Calculated properties

compound & symmetry & system & theory & remark & calculated largest E$_g$ near the Fermi energy [eV] & calculated energy gap between occupied and unoccupied states [eV] & measured \\
\hline
wurtzite CdTe & P63mc & Ir substituting for Cd, 1 in 18 & DD-r2SCANH & doubtful: the step to a band edge, which was taken from another method's bands, may not hold here & 1.272 & 1.272 & CdTe (P63mc): band gap 1.47 eV (film, UV-Vis absorption) \\